Computed values

| compound | symmetry | case | experimental value | method | result |
|---|---|---|---|---|---|
| hexagonal Cd2 Pb1 S3 | No. 186 | - | - | r2SCANh | calculated smallest direct gap 2.475 eV |
| monoclinic Al8 P5 Sb3 | No. 6 | biaxially strained by +2.25% in the (010) plane, cell otherwise fixed | - | HSE06 hybrid DFT | calculated smallest direct gap 1.134 eV; energy relative to the unstrained cell 12.86 meV/atom; mean in-plane stress, positive in tension 3.739 GPa |
| orthorhombic magnesium silicon nitride | No. 33 | -1.2% strain applied along the [100] axis | MgSiN2 (Pna21): smallest direct gap = 6.35 eV (film, optical transmittance) | M05 | calculated smallest direct gap 7.373 eV |
| Ag3NbS2TeSe | Cm | +2% biaxial strain in the (001) plane | - | DFT (PBEsol) | calculated smallest direct gap 1.717 eV |
| cubic tetrafluorogermane | No. 217 | - | - | RS-DDH | calculated smallest direct gap 12.37 eV |
| NiAs-type MgS | P63/mmc | - | - | DFT-LDA | calculated smallest direct gap 3.660 eV |
| orthorhombic Au1 Cd1 Cs1 Se2 | No. 67 | (001)-plane biaxial strain: -1.5% | - | HSE06 hybrid DFT | calculated smallest direct gap 3.007 eV |
| trigonal Ag1 Cs2 F6 Ga1 | No. 164 | in the AgTl$_2$GaF$_6$ lattice | - | r2SCAN meta-GGA | calculated smallest direct gap 3.948 eV |
| Rb2KAu3Bi2 | R-3m | - | - | HSE06 hybrid DFT | calculated smallest direct gap 1.625 eV; hole mass (harmonic mean over directions) 0.436 m_e; shear modulus (Hill average) 5.43 GPa; Young's modulus (Hill average) 14.64 GPa; elastic constant C11 24.85 GPa; elastic constant C12 8.25 GPa |
| orthorhombic Cd2 Mg2 Te5 Zn1 | No. 44 | - | - | DFT (PBEsol) | calculated smallest direct gap 1.294 eV |
| Tl2SrPbBr6 | R3 | - | - | GLLB-SC | calculated smallest direct gap 5.777 eV |
| orthorhombic Ba1 In2 S2 Se2 | No. 66 | - | - | r2SCAN meta-GGA | calculated smallest direct gap 2.525 eV |
| hexagonal Mg5 O6 Zn1 | No. 187 | - | - | PBEsol0 | calculated smallest direct gap 5.223 eV |
| HP-bismuth sesquioxide | - | (0001)-plane biaxial strain: -1.6% | unstrained Bi2O3 (β, tetragonal, P-421c): band gap = 2.58 eV | HSE06 hybrid DFT | calculated smallest direct gap 2.704 eV; energy relative to the unstrained cell 2.856 meV/atom; mean in-plane stress, positive in tension -1.760 GPa |
| tetragonal LaVO4 | I41/amd | - | - | HSE06 hybrid DFT | calculated smallest direct gap 4.609 eV |
| rhombohedral Mg1 Se2 Te3 Zn4 | No. 160 | -2% strain applied along the [1$\bar{1}$00] axis | - | AM05 | calculated smallest direct gap 0.539 eV |
| monoclinic aluminum orthotantalate | No. 13 | - | - | DD-RSH-CAM | calculated smallest direct gap 6.943 eV |
| CsK₂InCl₄ | #10 | constrained to the RbK₂InCl₄ lattice | - | TASK | calculated smallest direct gap 5.367 eV |
| tetragonal B1 In1 N2 | No. 115 | at a pressure of 3 GPa | - | HSE06@PBE | calculated smallest direct gap 2.007 eV |
| LiIrS2 | R-3m | - | - | HSE06 hybrid DFT | calculated smallest direct gap 2.278 eV |
| trigonal Cd5 Se6 Zn1 | No. 156 | - | - | DFT (PBEsol) | calculated smallest direct gap 0.500 eV |
| AuS | C2/m | - | - | HSE06+D3 | calculated smallest direct gap 2.232 eV |
| CdHgSe2 | P3m1 | - | - | HSE06 hybrid DFT | calculated smallest direct gap 0.552 eV |
| rhombohedral Al4 As3 Ga1 P2 | No. 160 | - | - | GW (G₀W₀@HSE06) | calculated smallest direct gap 2.847 eV |
| Ag2Ga2SeSTe2 | C2 | +1% biaxial strain in the (001) plane | - | WC | calculated smallest direct gap 0.319 eV |
| zinc-blende beryllium monosulfide | - | - | - | GW (G₀W₀@PBE) | calculated smallest direct gap 7.252 eV |
| hexagonal Al3 As2 P1 | No. 186 | -2% strain applied along the [1$\bar{1}$00] axis | - | AK13 | calculated smallest direct gap 2.945 eV |
| trigonal Pt3 Si3 Ti2 Zr1 | No. 156 | - | - | HSE06 hybrid DFT | calculated smallest direct gap 2.216 eV |
| rhombohedral Al1 As5 In4 | No. 160 | - | - | HSE06 hybrid DFT | calculated smallest direct gap 0.683 eV |
| orthorhombic Al2 As3 Ga1 | No. 44 | at a pressure of 1 GPa | - | DFT (PBEsol) | calculated smallest direct gap 1.445 eV |
| tetragonal Cd1 Hg3 Te4 | No. 121 | at a pressure of 3 GPa | - | r2SCANh | calculated smallest direct gap 0.500 eV |
| YAlO3 | Pnma | -1.6% biaxial strain in the (001) plane | - | DFT-LDA | calculated smallest direct gap 5.355 eV |